Calculated properties

## ZnMgO2 in C2/m, #12, -3% biaxial strain in the (001) plane
WC results
calculated direct band gap: 2.468 eV
experiment: ZnMgO2 (alloy, P63mc): band gap 4.5 eV (film)

## NbTaO5 in Pm, #6, +0.8% biaxial strain in the (001) plane
r2SCAN meta-GGA results
calculated direct band gap: 2.642 eV